Simulation summary

AuAg3La4 (P4/mmm, no. 123)
functional: DFT-PBEsol
volume: 26.2 Å³/atom

AlCu14Mn (P4/mmm, no. 123)
functional: DFT-HSE06
volume: 12.4 Å³/atom

BiAu3 (Pmmn, no. 59)
functional: HISS
volume: 20.7 Å³/atom

NiAs-type BeTe (P63/mmc), at 5 GPa
functional: N12
volume: 17.5 Å³/atom

Ga2MgS4 (R3m, no. 160)
functional: SevenNet-0 (machine-learned potential)
volume: 19.8 Å³/atom
lab value: Ga2MgS4 (C2/c): volume 20.81 Å³/atom (diffraction)

BiIn4Ag2SbSe4 (C222, no. 21)
functional: DFT-r2SCAN
volume: 30.9 Å³/atom

AlYO2S (P4mm, no. 99), biaxially strained by -1.2% in the (001) plane
functional: DFT (LDA)
volume: 13.8 Å³/atom

Pb7S5Se2 (R-3m)
functional: PET-OMat-S (machine-learned potential)
volume: 27.9 Å³/atom

rock-salt PbSe (Fm-3m), at 2 GPa
functional: DFT-HSE06
volume: 28.3 Å³/atom
lab value: PbSe (Fm-3m) at ambient pressure: volume 28.71 Å³/atom (diffraction)

molysite (FeCl3) (R-3, no. 148)
functional: r2SCAN+rVV10
remark: not the ground state
volume: 22.9 Å³/atom
lab value: volume 23.12 Å³/atom (diffraction)

Sn2BiNaO6 (Cmm2, no. 35)
functional: MACE-MPA-0 (machine-learned potential)
remark: doubtful
volume: 14.0 Å³/atom

GaRhZr (Pnma, no. 62)
functional: OFR2
volume: 16.7 Å³/atom